Calculated properties

According to DFT-LDA, the Cs6O2ICl (11-20) surface [#187] (t_film = 12.2 Å) has an E_vac − E_CBM of 1.43 eV.
At the r²SCAN+D3(BJ) level, a two-dimensional (2D) nanosheet of Sb2Se3 [#62] (2-layer) shows an ionization energy of 5.13 eV. In experiments on Sb2Se3 (orthorhombic, Pbnm setting, Pnma), the ionisation energy is 5.13 eV ((100) face, XPS valence band edge and secondary electron cut-off).
At the MACE-MPA-0 (machine-learned potential) level, As replacing S (As_S) (site 1 of 4) in Cd2Be3S4Te [#8] (substituted fraction x = 1/12) shows a substitution energy E_sub of 2.15 eV.
According to GGA-PBEsol, Ni replacing Si (Ni_Si) in TiSi [#65] (substituted fraction x = 1/16) has an electronic DOS in a window of about ±0.4 eV centered on the Fermi energy of 0.624 states/eV per atom.
According to HSE, a sheet of 2H-SnS2 [P-3m1] (2 layers) has an E_vac − E_CBM of 4.98 eV. Measurements on SnS2 (P-3m1) find an electron affinity of 4.16 eV (single crystal, 300 K, slight surface contamination, possible band bending, XPS and IPES).
According to DFT-LDA, the Mn3Sn (0001) surface [#194] (t_film = 4.3 Å) has a computed band-gap energy of 0.00 eV. In the lab, bulk Mn3Sn (P63/mmc) shows a band gap of 0 eV (a metal, no gap).
At the r²SCAN level, AuGa2 [#225] shows an electronic DOS in a window of about ±0.4 eV centered on the Fermi energy of 0.302 states/eV per atom.
At the DFT-LDA level, Mg substituting for Si (site 3 of 5) in Sn3Si5 [P3m1] (1 in 20) shows a substitution energy E_sub of 1.18 eV.
At the RPBE level, a neutral interstitial C atom (C_i) in CaMgGe2Si2 [#160] (supercell size: 24 atoms, reference: pure elements) (remark: doubtful: it includes the strain energy of another functional's geometry) shows a defect formation energy of 1.93 eV.
According to r²SCAN, galena (PbS) has a V/N of 26.5 Å³ per atom. Measurements on it find a volume of 26.15 Å³/atom (diffraction).
At the DFT-LDA level, a two-dimensional (2D) nanosheet of PtPdSe2S2 [#7] (2-layer) shows an E_vac − E_CBM of 4.74 eV.
According to r²SCAN, the InS (010) surface [#58] (t_film = 16.0 Å) (remark: doubtful: it includes the strain energy of another functional's geometry) has an E_surf of 0.98 J m⁻².
At the DFT-LDA level, the TaRuO4 (100) surface [#65] (t_film = 12.8 Å) shows a vacuum work function of 4.95 eV.
According to GGA-PBE, the NbAs (110) surface [#109] (t_film = 8.5 Å) has a vacuum work function of 4.01 eV.
At the GGA-PBE level, the Ga4AlP2As3 (11-20) surface [#160] (t_film = 7.8 Å) shows an ionization energy of 5.08 eV.
According to GGA-PBE, Fe substituting for Al in TaAl3 [Pm-3m] (1 in 24) has a substitution energy E_sub of -0.79 eV.
At the r²SCAN level, K4Mg3NiF12 [#229] shows a magnetization M of 0.10 μ_B/atom.
According to r²SCAN, a neutral interstitial O atom (O_i) in Hf2CSn MAX phase (32-atom host supercell) has an electronic DOS in a window of about ±0.4 eV centered on the Fermi energy of 0.331 states/eV per atom.
According to SevenNet-0 (machine-learned potential), Te replacing S (Te_S) in ZrS [#129] (substituted fraction x = 1/16) has a substitution energy E_sub of 1.58 eV.
According to GGA-PBEsol, L12 Ni3Pt [#221] (remark: doubtful: the average over energy may be far from the value at the Fermi level itself, and can even change the other way) has an electronic DOS in a window of about ±0.4 eV centered on the Fermi energy of 1.494 states/eV per atom.
According to GGA-PBEsol, CuPt-ordered InAlP2 has a cell parameter a of 4.003 Å and a length of lattice vector c of 19.63 Å.
According to GGA-PBEsol, a two-dimensional (2D) nanosheet of MgAl2H8 has an ionization energy of 7.73 eV.
At the GGA-PBE level, a neutral Hf vacancy (next to 1 C and 5 N) in Hf3CN2 [I4/mmm] (30-atom cell) shows an electronic DOS in a window of about ±0.4 eV centered on the Fermi energy of 0.205 states/eV per atom.
According to MACE-MPA-0 (machine-learned potential), a neutral Si vacancy (site 8 of 8) in GeSi2 [Cm] (36-atom cell, Ge-rich) has a defect formation energy of 2.44 eV.